Calculated properties

At the r²SCAN level, Y2Sc2InN5 [Immm, #71] shows a median energy of the optical transitions of 5.253 eV and an energy relative to the Imm2 order of 5.496 meV/atom.

At the HSE06 level, Ga4AlInN6 [Cmmm, #65] (-1.6% uniaxial strain along [001]) shows a calculated smallest direct gap of 2.578 eV, an energy relative to the unstrained cell of 2.150 meV/atom and a uniaxial stress, positive in tension of -4.344 GPa.

According to GGA-PBEsol, ordered NiPdSb0.5As0.5 [P4mm, #99] has a density of states within about 0.2 eV of the Fermi level of 0.775 states/eV per atom.

At the PET-OMAD-S+D3(BJ) (machine-learned potential) level, AgSbS16F6 [C2/c, #15] (at 1 GPa) shows a volume of 18.7 Å³/atom. In experiments on AgSbS16F6 (C2/c) at ambient pressure, the volume is 21.92 Å³/atom (diffraction).

According to r2SCAN+D3(BJ), C7H5NS5 [P-1] (-0.5% uniaxial strain along [100]) has a volume of 13.7 Å³/atom.

According to r2SCAN+D3(BJ), ordered SbScSe1.5Te1.5 [R3m, #160] (-1% biaxial strain in the (0001) plane) has an energy relative to the unstrained cell of 1.832 meV/atom and a mean in-plane stress, positive in tension of -1.024 GPa.

According to HSEsol, CaLaAuCu [F-43m, #216] has a density of states within about 0.2 eV of the Fermi level of 0.531 states/eV per atom and a mean Fermi velocity of 5.939 10⁵ m/s.

At the HSE06 level, AgIn2F7 [R-3m, #166] (remark: doubtful: two programs disagree under PBEsol) shows a calculated smallest direct gap of 2.877 eV.

At the PET-MAD-S 1.6 (machine-learned potential) level, Rb2Hg3Ti2S8 [P-1, #2] (remark: without LO-TO splitting) shows a highest zone-center phonon of 443 cm-1.

At the r2SCAN+rVV10 level, 2H-WTe2 [P63/mmc, #194] (at 4 GPa) shows an electron effective mass of 0.38 m_e.

At the GGA-PBEsol level, UCoP2 [P4/nmm, #129] (+2% uniaxial strain along [001]) shows a magnetic moment of 0.46 μB/atom.

According to rev-vdW-DF2, FeCl2F6 [R-3, #148] has a formation energy of -1.32 eV/atom.

At the r²SCAN level, Nb2PtNi [P21/m, #11] shows a formation energy of -0.42 eV/atom.

At the HSE06+D3(BJ) level, C10H24P2O4 [C2/m, #12] (-2% uniaxial strain along [001]) shows an electron effective mass of 2.16 m_e.

At the HSE06+D3(BJ) level, C14H14N4O6 [P-1, #2] (at 3 GPa) shows a calculated smallest direct gap of 3.548 eV.

According to HSE06, WCr2PtC [P4/mmm, #123] (+1% biaxial strain in the (001) plane, other dimensions held) has a magnetic moment of 0.05 μB/atom.

According to GGA-PBEsol, TiFeSi2 [Fm-3m] (on the lattice of MnFeSi2) has a density of states within about 0.2 eV of the Fermi level of 0.851 states/eV per atom, a mean Fermi velocity of 2.781 10⁵ m/s, a spin polarisation near the Fermi level of 62.36 %, a shear modulus (Hill average) of 25.18 GPa, an elastic constant C11 of 355.5 GPa and an elastic constant C12 of 330.2 GPa.

According to r2SCAN+D4, C14H8S6 [P21/c, #14] (at 2 GPa) has a calculated smallest direct gap of 1.276 eV.

According to MS0, Hf3Zr3RhSb2 [P-62m, #189] has a calculated band gap of 0.00 eV.

According to HSE06, WTiCrC3 [P3m1, #156] has a magnetic moment of 0.11 μB/atom.

According to PET-OMAD-S (machine-learned potential), ordered In0.4Ga0.6P0.6Sb0.4 [R3m, #160] has a volume of 25.4 Å³/atom.

At the r²SCAN level, Mo15Sn2Se19 [R-3c, #167] (-3% biaxial strain in the (0001) plane, other dimensions held) shows a mean distance to the nearest neighbour of 2.557 Å, a shortest distance from Se to its first shell of neighbours of 2.516 Å and a longest distance from Se to its first shell of neighbours of 2.805 Å.

According to PBE0, ordered SnPbS0.5Se1.5 [P3m1, #156] has a calculated smallest direct gap of 2.056 eV.

At the SOGGA11 level, RbICl2 [P63/mmc, #194] shows a calculated smallest direct gap of 2.379 eV.